Calculated properties

Calculations on CrB-type NdGa with r2SCAN yield a volume per atom of 26.4 Å^3/atom. As measured, NdGa (Cmcm) has a volume of 26.04 Å³/atom (diffraction).

With r2SCAN+rVV10, we obtain for Na3Y3PaSe8 in R-3m a magnetic moment of 0.00 Bohr magnetons per atom.

Calculations on Cs6K3GaSb4 in P63/mmc with r2SCAN+rVV10 yield a single-crystal elastic constant C11 of 29.6 GPa, a single-crystal elastic constant C12 of 10.0 GPa, a single-crystal elastic constant C13 of 9.0 GPa, a single-crystal elastic constant C33 of 27.5 GPa and a single-crystal elastic constant C44 of 8.0 GPa.

With r2SCAN, we obtain for Ca3In in P63/mmc an unscreened Drude plasma energy of 1.83 eV, an unscreened plasma energy (minimum over polarisation directions) of 1.76 eV, an energy of the lowest-lying plasmon of 10.07 eV, a plasmonic figure of merit −ε′/ε″ at 633 nm of 1.1, a solar absorptivity of the opaque material of 42 % and a luminous transmittance T_lum for a 10 nm thin film of 49 %.

With r2SCAN, we obtain for Ba8Rh3RuO16 in I4/mmm an average spin moment ms per Ru site including the moments it induces of 2.85 μB.

With r2SCAN, we obtain for ScNbN2 in P63/mmc a bulk elastic modulus of 279 GPa.

With r2SCAN, we obtain for Heusler Ni2NbGa in Fm-3m a G of 48.8 GPa, a Young's modulus of elasticity of 136 GPa, a Poisson's ratio (μ) of 0.39, a D_calc of 8.90 g/cc, a modulus of hydrostatic compression of 203 GPa and a universal elastic anisotropy index of 4.1.

Calculations on Rb2TaTe3O12 in R-3m with r2SCAN yield a volume per atom of 15.3 Å^3/atom.

Calculations on Mg2ZrRh in I4/mmm with r2SCAN yield an average interband ε₂ between 800 and 2500 nm of 44.

Calculations on Mg6Ni5Rh in Cmmm with r2SCAN yield a magnetic moment of 0.03 Bohr magnetons per atom.

With r2SCAN, we obtain for CsAgRhF6 in P312 a magnetic moment of 0.00 Bohr magnetons per atom.

With r2SCAN, we obtain for Fe4Co2SnSi in P-4m2 a real part of the dielectric constant at a wavelength of 633 nm of -3.5 and an imaginary dielectric function ε2(633 nm) of 22.